Calculated properties

Calculations on monoclinic Au3Br2ClCs6 (No. 12) with r²SCAN+rVV10 yield a formation energy per atom of -1.16 eV atom⁻¹.

Calculations on orthorhombic Ni3Y4Zn (No. 25) with DFT-r2SCAN yield a formation energy per atom of -0.36 eV atom⁻¹.

With DFT-r2SCAN, we obtain for tetragonal Ga3LaMn (No. 119) a formation energy per atom of -0.58 eV atom⁻¹.

Calculations on rhombohedral Co2GaSr (No. 166) with DFT-r2SCAN yield a formation energy per atom of -0.14 eV atom⁻¹.

With DFT-r2SCAN, we obtain for monoclinic Mg5Pd2Sc4 (No. 10) a formation energy per atom of -0.32 eV atom⁻¹.

With DFT-r2SCAN, we obtain for TaCrNi6 (Pmm2) a formation energy per atom of -0.15 eV atom⁻¹.

With DFT-r2SCAN, we obtain for orthorhombic HfMo6Nb (No. 38) a formation energy per atom of -0.05 eV atom⁻¹.

Calculations on orthorhombic CoF6Fr2Tl (No. 71) with r²SCAN+U yield a formation energy per atom of -2.50 eV atom⁻¹.

Calculations on monoclinic C8H9F2N3O4 (No. 4) with r²SCAN+rVV10 yield a formation energy per atom of -0.49 eV atom⁻¹.

With DFT-r2SCAN, we obtain for NaHfAsSe (R3m) a formation energy per atom of -1.23 eV atom⁻¹.

With r²SCAN+rVV10, we obtain for orthorhombic S2Ta (No. 42) a formation energy per atom of -1.20 eV atom⁻¹. In experiments on S2Ta (P63/mmc), the formation enthalpy is -354 kJ/mol (powder, Kubaschewski's thermochemical tables).

With DFT-r2SCAN, we obtain for Ti2GaC (R3m) a formation energy per atom of -0.82 eV atom⁻¹.